Cu5 Ti3 [Cmmm, No. 65]
functional: MACE-MPA-0 (machine-learned potential)
volume per atom: 14.0 Å³/atom

iron disilicide [Cmce, No. 64], at 6 GPa
functional: DFT-PBEsol
volume per atom: 11.8 Å³/atom
expt.: FeSi2 (Cmce) at ambient pressure: volume = 12.54 Å³/atom (diffraction)

ordered ZrAuAl$_{0.25}$Ga$_{0.75}$ [P$\bar{4}$3m, No. 215], +3% uniaxial strain along [001]
functional: LDA+SOC
volume per atom: 19.8 Å³/atom

Pt1 Se4 V1 [C2/m, No. 12]
functional: r²SCAN+rVV10
volume per atom: 21.0 Å³/atom

L12 NbRu$_{3}$, +2.4% uniaxial strain along [110]
functional: DFT-r2SCAN
volume per atom: 14.7 Å³/atom

Cr1 F6 Mn1 [R$\bar{3}$, No. 148]
functional: DFT-PBEsol
volume per atom: 12.0 Å³/atom

Bi1 Rh1 Se1 [P2$_{1}$3, No. 198], +2% biaxial strain in the (111) plane
functional: DFT-PBEsol
volume per atom: 21.1 Å³/atom

K2BaIrO5 [Immm], at 2 GPa
functional: DFT-r2SCAN
volume per atom: 15.5 Å³/atom

lead zirconium oxide [P2$_{1}$/m, No. 11]
functional: DFT-HSE06
volume per atom: 13.9 Å³/atom
expt.: PbZrO3 (Pbam): volume = 14.27 Å³/atom (100 K, diffraction)

δ-NbNi$_{3}$
functional: DFT-r2SCAN
volume per atom: 12.0 Å³/atom
expt.: volume = 12.32 Å³/atom (diffraction)

Au1 Rb1 Te2 Zn1 [Cmme, No. 67], -2.4% biaxial strain in the (010) plane
functional: DFT-r2SCAN
volume per atom: 32.8 Å³/atom

Fe2Rh5Ni [I4/mmm]
functional: BEEF-vdW
volume per atom: 13.5 Å³/atom

Al2 Co1 Fe1 Ir2 Nb2 [P$\bar{4}$m2, No. 115]
functional: DFT-PBEsol
volume per atom: 14.0 Å³/atom

Ba1 O6 Ru1 Sc1 Sr1 [F$\bar{4}$3m, No. 216]
functional: SevenNet-0 (machine-learned potential)
remark: not the ground state
volume per atom: 13.6 Å³/atom

As1 Ga2 In1 N1 P1 [Pm, No. 6], Pm order with 67% unlike pairs
functional: DFT-PBEsol
volume per atom: 19.3 Å³/atom

3R-copper(I) aluminate, +2% uniaxial strain along [1-100]
functional: DFT-HSE06
volume per atom: 10.1 Å³/atom
expt.: unstrained CuAlO2 (R-3m): volume = 10.04 Å³/atom (diffraction)